{"compound": "CrSeI", "space_group": "Pmmn, no. 59", "method": "r²SCAN+rVV10", "mean atomic volume [Å³/atom]": 27.4}
{"compound": "KGeAs", "space_group": "R3m, no. 160", "method": "HSE06", "calculated Eg^dir [eV]": 0.98}
{"compound": "Li2HgAl", "space_group": "F-43m", "method": "phonons alone in PBEsol, at 300 K", "electronic mean free path ℓ at room temperature [nm]": 16.7}
{"compound": "Bi2SeS2", "space_group": "R-3m, no. 166", "system": "temperature: 300, bands: hse06, carriers: electrons, doping: 19", "method": "r²SCAN's bands fitted to HSE06's (with spin-orbit coupling)", "bandgap of the input band structure (HSE06 with SOC) [eV]": 0.68}
{"compound": "Zr3Fe8Si", "space_group": "R-3m, no. 166", "method": "r²SCAN", "formation enthalpy [eV/atom]": -0.24}
{"compound": "CaYC", "space_group": "R3m, no. 160", "method": "r²SCAN+rVV10", "density [g/cm3]": 3.09, "decomposition energy (negative if stable) [meV/atom]": 159, "cohesive energy (E_coh) [eV/atom]": 4.92, "Fermi-level density of states [per eV per atom]": 0.43}
{"compound": "KLiO", "space_group": "P6_3/mmc, no. 194", "method": "B3LYP", "formation enthalpy [eV/atom]": -1.54}
{"compound": "MgMoO4", "space_group": "P-43m", "experiment": "MgMoO4 (C2/m): band gap 4.97 eV (single crystal, optical absorption edge)", "method": "r²SCAN", "calculated Eg [eV]": 4.29}